trigonal SrThCu$_2$Sn$_2$ intermetallic in #164 by DFT (r2SCAN) => V/N 25.3 A^3/atom
tetragonal Ni$_2$GaAl$_2$Si (nickel gallium aluminum silicide) in #115 by DFT (r2SCAN) => V/N 14.2 A^3/atom
albite NaAlSi$_3$O$_8$ by DFT (r2SCAN) => V/N 12.8 A^3/atom [experiment: volume 12.69 Å³/atom (13 K, diffraction)]
monoclinic RbNaSiO$_3$ in #9 by DFT (r2SCAN) => V/N 15.1 A^3/atom
hexagonal LiNi$_3$Sn$_2$ intermetallic in #191 by DFT (r2SCAN) => V/N 16.3 A^3/atom
ScIn3Cl6 in P21/c, no spin by r2SCAN+rVV10 => V/N 28.0 A^3/atom
chalcopyrite copper gallium diselenide by DFT (r2SCAN) => V/N 21.8 A^3/atom [experiment: volume 21.76 Å³/atom (293 K, diffraction)]
hexagonal PdPt intermetallic in #194 by DFT (r2SCAN) => V/N 15.1 A^3/atom